fluorite-type cobalt disilicide, +1% equibiaxial strain in (001), other strain components zero
functional: PBEsol
density of states within about 0.2 eV of the Fermi level: 0.350 states/eV per atom
mean Fermi velocity: 7.391 10⁵ m/s
energy relative to the unstrained cell: 3.105 meV/atom
mean in-plane stress, positive in tension: 4.034 GPa

diamond-cubic germanium
functional: GFN1-xTB (tight binding)
volume: 24 Å³/atom
expt.: volume = 22.64 Å³/atom (298 K, diffraction)

Bi2Te3, sheet
functional: WC
ionization energy: 5.4 eV

InAl2P3 (space group Pmm2), uniaxial [010] strain of +3%, laterally clamped
functional: r2SCAN
energy relative to the unstrained cell: 9.181 meV/atom
uniaxial stress, positive in tension: 4.353 GPa

Na2Co2C2O7 (space group Cc)
functional: PBE+U
largest spin moment on one atom: 2.630 μB

Fe2CoNi (space group P4/mmm), uniaxial [001] strain of +0.5%
functional: LDA
density of states within about 0.2 eV of the Fermi level: 1.169 states/eV per atom
mean Fermi velocity: 2.355 10⁵ m/s
spin polarisation near the Fermi level: -74.33 %
largest spin moment on one atom: 2.587 μB
energy relative to the unstrained cell: 0.123 meV/atom
uniaxial stress, positive in tension: 0.602 GPa

Sb2SiO5 (space group Imm2)
functional: r2SCAN+D3(BJ)
remark: doubtful: it includes the strain energy of another functional's geometry
energy of formation: -1.4 eV/atom

diamond cubic elemental silicon
functional: LDA
bulk modulus: 97 GPa
expt.: bulk modulus = 98 GPa (isothermal)

GeBi2Te4 (space group R-3m)
functional: PBEsol
volume: 31 Å³/atom
expt.: volume = 29.61 Å³/atom (diffraction)

RuNi (space group P-3m1)
functional: PBEsol
density: 10.98 g/cm³
mean distance to the nearest neighbour: 2.490 Å
lattice constant a: 2.633 Å
lattice constant c: 8.044 Å
mean distance from the Ru site to its 12 nearest neighbours: 2.593 Å

Sc2YN3 (space group P-3m1)
functional: PET-OMAD-S (machine-learned potential)
volume: 12 Å³/atom

Hg3AsSe4I (space group P63mc), at 3 GPa
functional: HSE06@PBE
theoretical smallest direct gap: 2.102 eV

MoSSe, sheet
functional: HSE06
remark: doubtful
ionization energy: 5.7 eV

boron nitride, atomically thin sheet
functional: LAK
ionization energy: 6.0 eV

NiAs-type manganese monotelluride
functional: PET-OMat-S (machine-learned potential)
remark: doubtful: it relaxed to a cell whose proportions differ from the given one's by over 8%
volume: 23 Å³/atom
expt.: volume = 25.70 Å³/atom (300 K, diffraction)

Co6PtNi (space group P4/mmm)
functional: PW91
theoretical band gap: 0.0 eV

ordered Al0.25In0.75As (space group P-43m), +1.5% shear, axes [110] and [001]
functional: PBE
energy relative to the unstrained cell: 0.661 meV/atom
shear stress: 0.518 GPa

α-caesium chloride (space group Pm-3m), +1% equibiaxial strain in (111), other strain components zero
functional: PW91
energy relative to the unstrained cell: 0.068 meV/atom
mean in-plane stress, positive in tension: 0.314 GPa

vanadium(IV) oxide (space group I4/mmm)
functional: MS2
density of states within about 0.4 eV of the Fermi level: 0.223 states/eV per atom
spin polarisation near the Fermi level: 98.49 %
largest spin moment on one atom: 1.125 μB

RuNbO4 (space group Cmmm)
functional: MACE-MPA-0 (machine-learned potential)
volume: 12 Å³/atom

ordered MoS0.25Se1.75 (space group P3m1)
functional: r2SCAN+D3(BJ)
hole mass (harmonic mean over directions): 1.102 m_e

ScGa2AlO6 (space group P4/mmm), at 6 GPa
functional: rSCAN
density of states within about 0.2 eV of the Fermi level: 0.510 states/eV per atom

wurtzite cadmium monoxide
functional: LDA
shear modulus (Hill average): 14.71 GPa
Young's modulus (Hill average): 42.17 GPa
elastic constant C11: 157.1 GPa
elastic constant C12: 124.5 GPa
elastic constant C13: 104.8 GPa
elastic constant C33: 95.46 GPa

hexagonal tungstia (space group P6/mmm), at 6 GPa
functional: r2SCAN
mean electron mass: 0.28 m_e
expt.: WO3 (P21/c) at ambient pressure: electron mass = 0.9 m_e (298 K, approximate value)

RbScO2 (space group P63/mmc), -4.5% equibiaxial strain in (0001)
functional: PET-MAD-S 1.6 (machine-learned potential)
energy relative to the unstrained cell: 55.19 meV/atom
mean in-plane stress, positive in tension: -14.58 GPa

Al3As2Sb (space group P3m1), uniaxial [0001] strain of -0.75%
functional: r2SCAN+D3(BJ)
volume: 25 Å³/atom

Ga2SeS (space group P3m1)
functional: r2SCAN+D3(BJ)
density: 4.527 g/cm³
mean distance to the nearest neighbour: 2.391 Å
lattice constant a: 3.665 Å
lattice constant c: 31.59 Å
mean distance from the Ga site to its 4 nearest neighbours: 2.402 Å

Bi3SbTe6 (space group Pm), +4.5% equibiaxial strain in (001), other strain components zero
functional: PBE+D3(BJ)
mean distance to the nearest neighbour: 3.115 Å
shortest distance from Sb to its first shell of neighbours: 3.008 Å
longest distance from Sb to its first shell of neighbours: 3.307 Å

NaLiTaNbO6 (space group C2)
functional: PBE
shortest distance from Ta to its first shell of neighbours: 1.963 Å
longest distance from Ta to its first shell of neighbours: 2.052 Å

MoCo3 (space group P-6m2), in the MoRu3 lattice
functional: PBE
mean distance to the nearest neighbour: 2.638 Å
mean distance from the Co site to its 12 nearest neighbours: 2.706 Å

hafnium(IV) selenide (space group P-3m1), in the HfS2 lattice
functional: PBE+D3(BJ)
elastic constant C33: 127.0 GPa
elastic constant C44: 36.37 GPa
Poisson's ratio (Hill average): 0.237

MoGeSi (space group Pmc21)
functional: PET-OMAD-S (machine-learned potential)
shear modulus (Hill average): 120.9 GPa
Young's modulus (Hill average): 296.2 GPa